Calculated properties

With HSE, we obtain for ZrPdAuSn (No. 216) (keeping the ZrPdCuSn lattice) a calculated band gap of 0.00 eV.

Calculations on SrMg₂AuAg (No. 42) with GGA-PBEsol yield a calculated band gap of 0.00 eV.

With M06-2X, we obtain for KAlSbH (R3m) a calculated band gap of 4.05 eV.

With HISS, we obtain for ordered GaP₀.₆Sb₀.₄ (No. 160) (+3% (11-20) biaxial strain, out-of-plane dimension fixed) a calculated band gap of 0.29 eV.

Calculations on Rh4NiPtAl6 (I4/mmm) with HSE yield a calculated band gap of 0.00 eV.

With HSE, we obtain for Au₂Ge₂BiSb (No. 6) (uniaxially strained by -1% along [001]) (remark: doubtful: it relaxed to a cell whose proportions differ from the given one's by over 8%) a calculated band gap of 0.00 eV.

Calculations on LuScSe₂BrCl (No. 25) with DD-RSH-CAM yield a calculated band gap of 3.16 eV.

With HISS, we obtain for HfTi2ZrN4 (P3m1) a calculated band gap of 0.00 eV.

With GGA-PBEsol, we obtain for RbMoTeO6 (P312) (+1% uniaxial strain along [0001]) a calculated band gap of 0.00 eV.

Calculations on Sc₂SiTe (No. 166) ((10-10) in-plane biaxial strain of +1%) with WC yield a calculated band gap of 0.00 eV.

Calculations on ordered PbZnS₁.₅Te₀.₅ (No. 160) (keeping the Cd₂Zn₂S₃Te lattice) with GGA-PBEsol yield a calculated band gap of 0.26 eV.

Calculations on NaAcPb2Se4 (I4/mmm) with WC yield a calculated band gap of 0.84 eV.

With HSE, we obtain for ordered Al₂Ge₀.₅Si₀.₅O₅ (No. 38) a calculated band gap of 6.42 eV.

Calculations on PbGe₇ (No. 121) with r2SCAN+rVV10+SOC yield a calculated band gap of 0.00 eV.

When AlAs (phase not stated) is measured, the band gap is 2.2 eV (at 0 or 4 K). With vdW-DF3-opt1, we obtain for B8 AlAs a calculated band gap of 0.00 eV.

Calculations on PbGe₂ (No. 141) (keeping the SnGe₂ lattice) with HSE yield a calculated band gap of 0.00 eV.

With HISS, we obtain for ordered SbSeBr₀.₇₅Cl₀.₂₅ (No. 8) a calculated band gap of 1.53 eV.

Calculations on MgAs₂O₆ (No. 162) with SCAN0 yield a calculated band gap of 6.29 eV.

Calculations on Ir6Zn3ZrAl2 (Immm) with N12 yield a calculated band gap of 0.00 eV.

Calculations on Na₂MgTiSe₄ (No. 82) (at 1 gigapascals) with DD-r2SCANH yield a calculated band gap of 3.65 eV.

With HSE, we obtain for ordered Al₀.₇₅Ga₀.₂₅Sb₀.₇₅P₀.₂₅ (No. 160) a calculated band gap of 1.03 eV.

Calculations on ZrMoSe₄ (No. 59) with GFN1-xTB (tight binding) (remark: doubtful: it relaxed to a cell whose proportions differ from the given one's by over 8%) yield a calculated band gap of 0.00 eV.

With LDA, we obtain for K₂LiAgThO₄ (No. 8) a calculated band gap of 2.43 eV.

With HISS, we obtain for Ta₄Ru₃Al (No. 123) a calculated band gap of 0.00 eV.

With HSE12s, we obtain for ordered Hf₀.₂₅Ti₀.₇₅ (No. 63) a calculated band gap of 0.00 eV.

In the lab, LaNbO4 (monoclinic fergusonite, C2/c) shows a band gap of 4.35 eV (powder, UV-vis diffuse reflectance). With DD-RSH-CAM, we obtain for LaNbO₄ (No. 141) a calculated band gap of 7.44 eV.

Calculations on SO3 (P21/c) (+3% biaxial strain in the (010) plane) with HSE06+D3(BJ) yield a calculated band gap of 7.80 eV.

Calculations on Pb₃SnS₄ (No. 38) with r2SCAN+rVV10 yield a calculated band gap of 1.00 eV.

Calculations on LiVI₃ (No. 194) with HSE (remark: not the ground state) yield a calculated band gap of 2.53 eV.

Calculations on BaCa₂As₂ (No. 164) (keeping the BaCa₂P₂ lattice) with HSE yield a calculated band gap of 2.06 eV.

With HSE, we obtain for TaNbCN (Pmma) a calculated band gap of 0.00 eV.

With HISS, we obtain for YLuO₃ (No. 62) ((001) in-plane biaxial strain of +4.5%) a calculated band gap of 6.55 eV.